{"compound": "Li3CuNb4O12", "space_group": "P1", "method": "HSE06", "calculated energy band gap [eV]": 2.6}
{"compound": "SrSn2Se3", "space_group": "Immm, no. 71", "method": "HSE06", "calculated energy band gap [eV]": 0.9}
{"compound": "CuRe2O8·4H2O", "space_group": "P-1, no. 2", "method": "HSE06", "calculated energy band gap [eV]": 4.8}
{"compound": "CuInVO5", "space_group": "P2_1/c, no. 14", "method": "HSE06", "calculated energy band gap [eV]": 3.5}
{"compound": "MnNbTe2", "space_group": "Cmce, no. 64", "method": "HSE06", "calculated energy band gap [eV]": 0.0}
{"compound": "C10H10N4O2S2", "space_group": "P-1, no. 2", "method": "r²SCAN+rVV10", "calculated energy band gap [eV]": 3.1}
{"compound": "RbTlMgCl6", "space_group": "P312, no. 149", "method": "HSE06", "calculated energy band gap [eV]": 3.7}
{"compound": "orpiment (As2S3)", "method": "HSE06", "calculated energy band gap [eV]": 2.7, "measured": "band gap 2.7 eV (monoclinic alpha (orpiment), optical absorption)"}
{"compound": "YAg3F7", "space_group": "Cm, no. 8", "method": "HSE06", "calculated energy band gap [eV]": 0.0}
{"compound": "Y3Rh2Zn9", "space_group": "Immm, no. 71", "method": "r2SCAN", "calculated energy band gap [eV]": 0.0}
{"compound": "Ba4IrAuI2", "space_group": "P2/m, no. 10", "method": "r²SCAN+rVV10", "calculated energy band gap [eV]": 0.0}
{"compound": "Rb3KAu6S5", "space_group": "P31m, no. 157", "method": "HSE06", "calculated energy band gap [eV]": 2.9}
{"compound": "YScTeO6", "space_group": "P-31c", "method": "HSE06", "calculated energy band gap [eV]": 5.3}
{"compound": "RbPaBi2", "space_group": "R-3m", "method": "HSE06", "calculated energy band gap [eV]": 1.2}
{"compound": "BaZr(PO4)2", "space_group": "P-3, no. 147", "method": "HSE06", "calculated energy band gap [eV]": 6.2}
{"compound": "Ca3LuSb3", "space_group": "Cc, no. 9", "method": "r²SCAN+rVV10", "calculated energy band gap [eV]": 0.8}
{"compound": "Ra2AgF6", "space_group": "Cmce", "method": "HSE06", "calculated energy band gap [eV]": 2.7}
{"compound": "TaNbRh2Sn2", "space_group": "Pm, no. 6", "method": "r2SCAN", "calculated energy band gap [eV]": 1.1}
{"compound": "BaFe2Se3", "space_group": "Pm, no. 6", "method": "HSE06", "calculated energy band gap [eV]": 2.0, "measured": "BaFe2Se3 (Pnma): band gap 0.25 eV (single crystal, 300 K, optical conductivity onset from reflectivity)"}
{"compound": "LaAlH6", "space_group": "R-3m", "method": "HSE06", "calculated energy band gap [eV]": 3.4}
{"compound": "tapiolite FeTa2O6", "method": "HSE06", "calculated energy band gap [eV]": 2.6}
{"compound": "CsSbClF3", "space_group": "I-42m, no. 121", "method": "r2SCAN", "calculated energy band gap [eV]": 4.1}
{"compound": "InS", "space_group": "Immm", "method": "r²SCAN+rVV10", "calculated energy band gap [eV]": 1.8, "measured": "InS (β, orthorhombic, Pnnm): band gap 2.07 eV (indirect)"}
{"compound": "CsTlI2", "space_group": "P4/mmm, no. 123", "method": "r²SCAN+rVV10", "calculated energy band gap [eV]": 3.0}
{"compound": "Ba2AgO2Br", "space_group": "R-3m, no. 166", "method": "HSE06", "calculated energy band gap [eV]": 4.0}
{"compound": "Ca2IrPdP2", "space_group": "Pmc2_1, no. 26", "method": "HSE06", "calculated energy band gap [eV]": 0.0}
{"compound": "Y4MgGe4", "space_group": "Pnma, no. 62", "method": "r2SCAN", "calculated energy band gap [eV]": 0.0}
{"compound": "CsGdP4O12", "space_group": "P2_1/c, no. 14", "method": "HSE06", "calculated energy band gap [eV]": 7.6}
{"compound": "Au2(Se2O5)(SeO3)2", "space_group": "C2/c, no. 15", "method": "HSE06", "calculated energy band gap [eV]": 3.0}
{"compound": "Rb2ZnPd3F12", "space_group": "C2/m, no. 12", "method": "HSE06", "calculated energy band gap [eV]": 0.0}
{"compound": "NbVF6", "space_group": "Fm-3m", "method": "HSE06", "calculated energy band gap [eV]": 2.0}
{"compound": "wollastonite-type CaGeO3", "method": "HSE06", "calculated energy band gap [eV]": 5.4}